DFT results

According to SCAN+rVV10, AsBOV [P4/nmm, tetragonal] has a mean atomic volume of 13.5 Å3/atom.
According to HSE06, the La-Ag-Ni compound La2Ag3Ni [Pmm2, orthorhombic] has a mean atomic volume of 24.0 Å3/atom.
According to r2SCAN+SOC, Ag3AsK3Sb [R3m, rhombohedral] (at a pressure of 3 GPa) has a mean atomic volume of 26.6 Å3/atom.
As measured, PdSe2 (Pbca) at ambient pressure has a volume of 21.20 Å³/atom (diffraction). According to AM05, palladium diselenide [Pa-3, cubic] (at a pressure of 6 GPa) has a mean atomic volume of 18.3 Å3/atom.
At the PET-MAD-S 1.6 (machine-learned potential) level, TaNb6Au [Amm2] shows a mean atomic volume of 18.0 Å3/atom.
At the PBEsol level, IrCu4Al5 [P4/mmm] shows a mean atomic volume of 13.0 Å3/atom.
At the r2SCAN level, Ag2GeMgS4 [I-42m, tetragonal] shows a mean atomic volume of 22.3 Å3/atom.
According to MEAM (force field), the Co-Pd compound Co7Pd [P-6m2, hexagonal] ((10-10) in-plane biaxial strain of +0.5%) has a mean atomic volume of 11.9 Å3/atom.
At the r2SCAN level, Hg4SeTe4Zn [I-4m2, tetragonal] ((001) in-plane biaxial strain of -1%) shows a mean atomic volume of 32.7 Å3/atom.
According to optPBE-vdW, AsBiMoTa [Imm2, orthorhombic] has a mean atomic volume of 22.1 Å3/atom.
According to SevenNet-l3i5 (machine-learned potential), AuLaO8SSe [P3m1, trigonal] has a mean atomic volume of 16.7 Å3/atom.
At the PET-OMAD-S (machine-learned potential) level, Ba4Zn3Al [Pmm2] shows a mean atomic volume of 34.0 Å3/atom.
According to r2SCAN, K2TiN2 [P-3m1] has a mean atomic volume of 18.5 Å3/atom.
At the rigid-ion Morse (force field) level, Ca3Sc2O6 (calcium scandium oxide) [I4/mmm, tetragonal] shows a mean atomic volume of 14.1 Å3/atom.
Measurements on unstrained Ba2SiO4 (Pnma) find a volume of 15.84 Å³/atom (diffraction). According to PBEsol, barium orthosilicate [P21/m, monoclinic] ((100) in-plane biaxial strain of -2.4%) has a mean atomic volume of 17.1 Å3/atom.
At the SevenNet-l3i5 (machine-learned potential) level, B2 cobalt monosilicide (under uniaxial strain of -1.6% in the [001] direction) shows a mean atomic volume of 10.8 Å3/atom.
According to r2SCAN, RuZr5N5 (ruthenium zirconium nitride) [C2/m, monoclinic] (under uniaxial strain of +1.5% in the [100] direction) has a mean atomic volume of 12.9 Å3/atom.
According to PBEsol, Mg2CdZn4O7 (magnesium cadmium zinc oxide) [R3m, rhombohedral] (under uniaxial strain of -3% in the [0001] direction) has a mean atomic volume of 12.3 Å3/atom.
At the LDA level, B4C4La [P-6m2, hexagonal] ((0001) in-plane biaxial strain of -1.2%) shows a mean atomic volume of 12.3 Å3/atom.
At the PET-OMat-S (machine-learned potential) level, LaCsSe2 (lanthanum cesium selenide) [R-3m, rhombohedral] shows a mean atomic volume of 36.8 Å3/atom.
According to r2SCAN+rVV10, ordered SnSe0.5Te0.5 [Cm, monoclinic] has a mean atomic volume of 30.0 Å3/atom.
Measurements on unstrained La3Ni2O6 (I4/mmm) find a volume of 13.83 Å³/atom (298 K, diffraction). According to r2SCAN, T′-type La326 ((001) in-plane biaxial strain of -2.4%) has a mean atomic volume of 13.3 Å3/atom.
According to GFN1-xTB (tight binding), Ag9Pd [P4/m] has a mean atomic volume of 18.6 Å3/atom.
At the MACE-MPA-0 (machine-learned potential) level, the Er-V compound ErV2 [P6/mmm, hexagonal] (remark: doubtful: it relaxed to a cell whose proportions differ from the given one's by over 8%) shows a mean atomic volume of 18.6 Å3/atom.